With r2SCAN, we obtain for a neutral C vacancy in ThCoC2 [Amm2] a vacancy-induced change in total magnetic moment of 2.17 μ_B.

With r²SCAN+rVV10, we obtain for Na$_2$AuSb$_2$ [C2/m, no. 12] a magnetic moment per atom of 0.00 μB per atom.

Calculations on La$_2$Pt$_3$Ge [R$\bar{3}$m, no. 166] with r2SCAN yield a formation energy per atom of -1.05 eV/atom.

Calculations on silver thioarsenate [P$\bar{4}$3m, no. 215] with r2SCAN yield a mean atomic volume of 22.8 Å³ per atom. In the lab, Ag3AsS4 (Pmn21) shows a volume of 22.33 Å³/atom (diffraction).

With HSE06, we obtain for La$_{11}$LuIn$_{20}$O$_{48}$ [F222, no. 22] a mean atomic volume of 14.7 Å³ per atom.

With RPBE, we obtain for the (110) surface of Zr4FeCo [I422] a RPBE E$_{ads}$(NH$_3$, molecular) of -0.72 eV.

With r2SCAN, we obtain for ScTa3N4 [Pm-3m] a G-modulus of 153 GPa and a Young modulus of 397 GPa.

Calculations on TaRu$_7$ [P$\bar{6}$m2, no. 187] with PBEsol yield a theoretical density of 13.34 g/cm^3, a ΔE vs. competing phases of 26 meV/atom and a Fermi-level density of states of 1.02 per eV per atom.

With RPA on RPBE's orbitals, for r²SCAN+rVV10's lowest face, we obtain for Y$_6$In$_3$O$_2$ [I4/mmm, no. 139] an E$_{surf}$ (RPA) of 0.86 J/m².

With a learned potential, we obtain for calcium pyroniobate [Fd$\bar{3}$m, no. 227] (pair: Ca Nb) a minimum MLIP antisite pair formation energy (cells relaxed with the MLIP, not with DFT) of 0.50 eV and a lowest alternative site-ordering energy with the crystal as zero, by MLIP on cells optimised with the MLIP and not DFT (smallest cells, or any cell when clearly below zero) of 34 meV/atom.

With optB86b-vdW, we obtain for Nb$_2$PtTe$_6$ [C2/m, no. 12] a mean atomic volume of 26.8 Å³ per atom.

Calculations on MgNbN2 [P63/mmc] with r2SCAN yield a theoretical density of 5.82 g/cm^3, a ΔE vs. competing phases of 60 meV/atom, an atomisation energy per atom of 5.68 eV/atom and a Fermi-level density of states of 0.33 per eV per atom.